DFT results

crystal & symmetry & system & method & remark & result & expt. \\
\hline
Nb$_{4}$W$_{2}$CoNi & R-3m, #166 & biaxial ε$_{∥}$ = -1%, (0001) plane & r²SCAN & - & magnetic moment per atom 0.32 μ_B/atom & - \\
C10H10F6ClN2P & C2/m & - & r2SCAN+D3(BJ) & doubtful & hole effective mass m$_{h}$* harmonically averaged over directions 6.406 m₀ & - \\
ordered MnSe$_{0.5}$Te$_{0.5}$ & P3m1, #156 & at the lattice parameters of Cd$_{2}$SeTe & r²SCAN & - & incompressibility 31 GPa & - \\
Rh$_{5}$Pt & Cmmm, #65 & - & PBEsol & - & cell volume per atom 13.7 Å³/atom & - \\
Hf2TiIrO8 & C2/m & - & MGGAC & - & DOS near E$_{F}$ (about ±0.4 eV) 0.089 states/eV per atom; spin polarization near the Fermi level -71.99 %; maximum local spin moment 0.698 μ_B & - \\
TaAgZn6 & P4/mmm & - & BEEF-vdW & - & cell volume per atom 15.8 Å³/atom & - \\
Al$_{2}$InAs$_{3}$ & Cmc2$_{1}$, #36 & - & HSE06 & - & calculated bandgap energy 2.00 eV & - \\
In3Se & Imm2 & on the lattice of In3Te & HSE06 & - & DOS near E$_{F}$ (about ±0.2 eV) 0.262 states/eV per atom; Fermi-surface average of v$_{F}$ 9.613 10⁵ m/s & - \\
CoRu$_{2}$Ag & P4/mmm, #123 & at the lattice parameters of CoRu$_{2}$Cu & LDA & - & DOS near E$_{F}$ (about ±0.2 eV) 1.202 states/eV per atom; Fermi-surface average of v$_{F}$ 3.272 10⁵ m/s; spin polarization near the Fermi level -15.61 %; maximum local spin moment 0.496 μ_B & - \\
Ca$_{4}$NiS$_{6}$ & R-3c, #167 & - & r²SCAN & - & cell volume per atom 21.0 Å³/atom & - \\
Ti$_{2}$CoAl$_{3}$ & R-3m, #166 & - & v2-sregTM & - & DOS near E$_{F}$ (about ±0.2 eV) 0.960 states/eV per atom & - \\
ordered Hf$_{0.25}$Zr$_{0.75}$N & C2/m, #12 & +1.5% strain applied along the [100] axis & WC & - & calculated bandgap energy 0.00 eV & - \\
CaMoF$_{6}$ & R-3m, #166 & at the lattice parameters of SrMoF$_{6}$ & MS-B86bl & - & magnetic moment per atom 0.25 μ_B/atom & - \\
AlSBr & R3m, #160 & - & rev-vdW-DF2 & - & energy relative to the P21/m phase 3.30 meV per atom & - \\
TaTi2SiC4 & P3m1 & -1.5% biaxial strain in the (10-10) plane & HISS & - & DOS near E$_{F}$ (about ±0.2 eV) 0.179 states/eV per atom; elastic strain energy 6.416 meV per atom; average in-plane normal stress (+ tensile, − compressive) -5.532 GPa & - \\
C$_{10}$H$_{14}$O$_{4}$Pt & P-1, #2 & 2 GPa & rVV10 & doubtful & hole effective mass m$_{h}$* harmonically averaged over directions 1.800 m₀ & - \\
V$_{3}$Se & I-42m, #121 & +1.5% strain applied along the [001] axis & PBEsol+DMFT & - & max. long-lived d moment (PM state) 0.330 μ_B; max. instantaneous d moment 1.940 μ_B; m*/m$_{band}$ 1.349 & - \\
Ti$_{7}$Mn$_{2}$ & C2/m, #12 & biaxial ε$_{∥}$ = -0.8%, (001) plane & r²SCAN & - & calculated bandgap energy 0.00 eV & - \\
Zr$_{4}$WMn$_{5}$ & P4/mmm, #123 & at the lattice parameters of Ti$_{4}$WMn$_{5}$ & r²SCAN & - & incompressibility 287 GPa & - \\
α-rhombohedral elemental boron & - & - & r²SCAN & - & calculated bandgap energy 1.60 eV & B (phase not stated): band gap 1.5 eV (300 K) \\
Nb3TiSi2Sn2 & P-6m2 & - & MACE-MPA-0 (machine-learned potential) & - & incompressibility 126 GPa & - \\
Ag$_{4}$Cu$_{5}$ & I4/mmm, #139 & - & r²SCAN & - & DOS near E$_{F}$ (about ±0.2 eV) 0.305 states/eV per atom & - \\
MgCdZn$_{4}$Se$_{6}$ & P3m1, #156 & - & PBEsol & - & electron effective mass m* 0.10 m₀ & - \\
cubic double perovskite Ba$_{2}$ZnUO$_{6}$ & - & - & PBEsol & - & unit cell dimension a 8.347 angstrom; mass per unit volume 7.700 g cm⁻³; nearest-neighbor distance averaged over all atoms 2.250 angstrom & a = 8.397 Å (experimental value quoted from Galasso) \\
C$_{14}$H$_{24}$N$_{2}$NiO$_{15}$P$_{4}$ & C2/c, #15 & biaxial ε$_{∥}$ = +1%, (001) plane & LDA & - & magnetic moment per atom 0.03 μ_B/atom & - \\
Hf$_{4}$O$_{4}$TeS$_{3}$ & I4mm, #107 & - & r2SCAN+D3(BJ) & - & cell volume per atom 16.5 Å³/atom & - \\
La$_{2}$Co$_{3}$RuGe$_{4}$ & P-4m2, #115 & - & PET-OMat-S (machine-learned potential) & - & incompressibility 106 GPa & - \\
InAl3P3As & P3m1 & - & GFN1-xTB (tight binding) & - & G$_{Hill}$ 28.53 GPa; Hill-averaged Young's modulus 75.14 GPa; stiffness matrix element C11 107.3 GPa; stiffness matrix element C12 53.05 GPa; stiffness matrix element C13 39.60 GPa; stiffness matrix element C33 137.4 GPa & - \\
C$_{3}$H$_{5}$NSe$_{2}$ & P-1, #2 & - & r2SCAN+D3(BJ) & - & cell volume per atom 12.8 Å³/atom & - \\
Fe3Pt12Al & P4/mmm & - & optB88-vdW & not the ground state & DOS near E$_{F}$ (about ±0.4 eV) 1.010 states/eV per atom; spin polarization near the Fermi level -31.80 %; maximum local spin moment 3.141 μ_B & - \\
NbNi$_{6}$Si & P4/mmm, #123 & - & r²SCAN & - & DOS near E$_{F}$ (about ±0.2 eV) 0.561 states/eV per atom & - \\
Ta$_{2}$Ag$_{2}$C & R-3m, #166 & - & SevenNet-l3i5 (machine-learned potential) & - & lowest optical phonon frequency at Γ (imaginary shown as negative) 35.16 1/cm & - \\